DFT results

[GFN1-xTB (tight binding)] rutile (titanium dioxide), -1% strain applied along the [100] axis: volume = 9.2 Å³/atom [experiment: unstrained TiO2 (P42/mnm): volume = 10.40 Å³/atom (diffraction)]
[DFT (PBEsol)] rock-salt TiN (Fm-3m) (remark: without LO-TO splitting): highest zone-center phonon = 534 cm-1